Computed values

According to WC, YPd in Cmcm (+2.4% uniaxial strain along [010], other dimensions held) has a near-Fermi-level density of states (DOS, window half-width ≈ 0.2 eV) of 0.704 states/eV per atom and a mean Fermi speed of 4.661 10⁵ m/s. At the r2SCAN+SOC level, GaPdCaBa in R3m shows a near-Fermi-level density of states (DOS, window half-width ≈ 0.2 eV) of 0.936 states/eV per atom. At the OFR2 level, HfZrN2 in P-3m1 (remark: doubtful: it includes the strain energy of another functional's geometry) shows an E_form of -1.96 eV/atom. According to HISS, CuPdLa2Ge2 in P-6m2 ([1-100] axis strained uniaxially by +1.6%) has a near-Fermi-level density of states (DOS, window half-width ≈ 0.2 eV) of 0.330 states/eV per atom, an E_strain of 1.896 meV per atom and a uniaxial normal stress (compression negative) of 1.775 GPa. According to PET-OMAD-S (machine-learned potential), K2LaRuO6 in Fm-3m has a lowest q = 0 optical phonon frequency ν_opt (minus sign if imaginary) of -70.81 cm⁻¹. At the SCAN0 level, AlCuBr4 in I-4 shows a calculated E_g of 5.15 eV. When AlCuBr4 (P-42c) is measured, the optical gap is 4.39 eV (powder, diffuse reflectance onset). According to r2SCAN, Ca2La4Pd3Pt3 in I4/mmm has an E_form of -0.94 eV/atom. According to MACE-MPA-0 (machine-learned potential), Pd4Ti in I4/m (with the lattice vectors of CrPd4) has a lowest q = 0 optical phonon frequency ν_opt (minus sign if imaginary) of 111.0 cm⁻¹. According to HSE06, InAl3O4 in Amm2 has a calculated E_g of 3.05 eV. According to RS-DDH, ZnPbSSe in P63mc (external pressure of 1 GPa) has a calculated minimum direct band gap of 2.101 eV. At the SevenNet-0 (machine-learned potential) level, NiCu2ScB in P4/mmm shows a cell volume per atom of 12.8 A^3/atom. According to r2SCAN, NaClF in I4/mmm has a static relative permittivity of 6.2. At the r2SCAN+D3(BJ) level, AgCuNi2C8N8 in Amm2 (remark: doubtful: two programs disagree under rVV10) shows an alloy formation enthalpy from the Cmcm parent compounds NiCuC4N4 and NiAgC4N4 of 11.48 meV per atom. According to HSEsol, CoMg in P4/mmm has a lowest q = 0 optical phonon frequency ν_opt (minus sign if imaginary) of 238.0 cm⁻¹. According to r2SCAN, RhSrKH6 in F-43m (+1% (110) biaxial strain) has an E_strain of 0.560 meV per atom and a mean in-plane stress (negative in compression) of 0.687 GPa. According to HSE06+D3(BJ), 2H-WSe2 (+1.5% (0001) biaxial strain) has a calculated E_g of 1.39 eV. As measured, WSe2 (P63/mmc) has a band gap of 1.2 eV (n-type).